## Ag3Zn in P63/mmc
r2SCAN results
Fermi-level DOS projected onto Ag 4d orbitals (per eV per Ag atom): 0.036
Fermi-level DOS projected onto Zn 3d orbitals (per eV per Zn atom): 0.004

## monoclinic AgAsS2 in P2_1/c, #14
r2SCAN+rVV10 results
volume per atom: 23.3 Å^3/atom
experimental value: AgAsS2 (R-3): volume = 21.44 Å³/atom (diffraction)

## monoclinic C8H11N9O5 in P2_1/m, #11
r2SCAN+rVV10 results
Bader partial charge averaged over C sites: 0.85 e
Bader partial charge averaged over H sites: 0.26 e
Bader partial charge averaged over O sites: -0.78 e
Bader partial charge averaged over N sites: -0.64 e

## rhombohedral Na4U3ZrN8 in R-3m, #166
r2SCAN results
electron band mass: 18.00 m0

## triclinic AgNp4O12 in P-1, #2
r2SCAN results
magnetic moment: 0.06 μB per atom

## monoclinic K2USi6O15 in C2/c, #15
r2SCAN+U results
energy above the convex hull: 0.0 meV/atom
ρ_calc: 3.53 g/cm³

## monoclinic C2H3O7PU in P2_1/c, #14
r2SCAN+rVV10 results
elastic stiffness C44: 11.9 GPa
elastic stiffness C55: 17.5 GPa
elastic stiffness C66: 22.1 GPa
elastic stiffness C15: -7.9 GPa
elastic stiffness C25: -8.0 GPa
elastic stiffness C35: -0.8 GPa

## rhombohedral Mg2Zr2Zn15 in R-3m, #166
r2SCAN results
absorptive part ε2 of the interband dielectric function averaged from 800 to 2500 nm: 39

## Mg6ZnGa2 in C2/m
r2SCAN results
Bader partial charge averaged over Mg sites: 1.22 e
Bader partial charge averaged over Zn sites: -1.52 e
Bader partial charge averaged over Ga sites: -2.69 e

## Fr3PtH5 in P4/mbm
r2SCAN+rVV10 results
E(VB) − E(VB−1): 1.07 eV

## cubic Cs2Po in Fm-3m, #225
r2SCAN+rVV10 results
calculated E_gap: 1.72 eV

## triclinic C6H4BF3N2Se in P-1, #2
r2SCAN+rVV10 results
number of 2p electrons per nitrogen atom in filled states: 3.6
occupied N 2p band center relative to the valence band maximum: -4.41 eV
number of 4p electrons per selenium atom in filled states: 3.1
occupied Se 4p band center relative to the valence band maximum: -3.47 eV
number of 2p electrons per fluorine atom in filled states: 5.6
occupied F 2p band center relative to the valence band maximum: -4.30 eV

## monoclinic IrSnAs in P2_1/c, #14
r2SCAN results
unscreened free-carrier plasma energy ħω_p: 3.36 eV
minimum Drude plasma frequency over polarization directions: 2.56 eV
lowest plasmon energy: 18.27 eV
solar absorptivity of the opaque material: 50 %
visible light transmittance of a 10 nm film: 37 %
spectral width of the indefinite-permittivity range: 0.00 eV

## monoclinic GdWO4Cl in C2/m, #12
r2SCAN results
elastic stiffness C11: 143 GPa
elastic stiffness C12: 39.9 GPa
elastic stiffness C13: 63.3 GPa
elastic stiffness C22: 156 GPa
elastic stiffness C23: 27.0 GPa
elastic stiffness C33: 116 GPa

## Zr2Ta4Al3C3 in C2/c
r2SCAN results
ΔEf: -0.70 eV per atom

## tetragonal Ba2Pd3ZnSn4 in P-4m2, #115
r2SCAN results
unscreened free-carrier plasma energy ħω_p: 4.42 eV
minimum Drude plasma frequency over polarization directions: 3.22 eV
lowest plasmon energy: 11.39 eV
−ε′/ε″ (633 nm): 0.57
solar absorptivity of the opaque material: 39 %
visible light transmittance of a 10 nm film: 39 %